SnSe (tin(II) selenide), sheet | HSE06@PBE | ionization potential 4.62 eV
PdS (palladium monosulfide) (P63mc, no. 186) | LDA | computed band gap 0.00 eV [experiment: PdS (P42/m): band gap = 1.6 eV]
MgMo4Al (C2/m, no. 12) | PET-OMat-S (machine-learned potential) | average volume per atom 16.3 Å³ per atom
Ni4B3 (C2/c) | r²SCAN | N(E) within ~0.4 eV of EF 0.401 states/eV per atom
Ga2AlAs3 (Cm, no. 8) | PET-OMat-S (machine-learned potential) | Hill-averaged shear modulus GH 39.36 GPa | polycrystalline Young's modulus (Hill) 97.43 GPa | largest normal-mode wavenumber at the simulation cell's Brillouin-zone center 343.9 cm-1 | total-energy difference E − E(ordered Imm2) -0.263 meV per atom
ordered W0.25Mo0.75S2 (Pmm2, no. 25), +2% biaxial strain in the (010) plane | rev-vdW-DF2 | computed band gap 0.64 eV
GaSb (gallium(III) antimonide), +2% uniaxial strain along [111] | LDA | lowest zone-center optical phonon frequency (negative if imaginary) 223.6 cm-1
orthorhombic nickel monogermanide, -1% uniaxial strain along [001] | LDA | unit-cell parameter a 5.250 Å | length of lattice vector b 3.441 Å | length of lattice vector c 5.616 Å | density ρ 8.596 g/cm3 | average nearest-neighbor distance ⟨dNN⟩ 2.297 Å | d_min(Ge–first shell) 2.297 Å [experiment: NiGe (Pnma): a = 5.381, b = 3.428, c = 5.811 Å (on the paper's own axes)]
Ta2In3 (P4/m, no. 83) | BLYP | formation enthalpy 0.44 eV/atom
CoAg2Al5 (P-3m1, no. 164), +1.6% uniaxial strain along [0001], other dimensions held | EAM (force field) (remark: doubtful: it relaxed to a cell whose proportions differ from the given one's by over 8%) | strain energy per atom 1.422 meV per atom | axial stress under uniaxial loading (tensile positive) 1.752 GPa
ordered Ga0.25Al0.75N (Cm, no. 8) | SCAN | harmonic mean of the directional hole effective masses 0.750 mₑ
La3Ti2N3O4 (I-4m2) | LDA | average volume per atom 12.8 Å³ per atom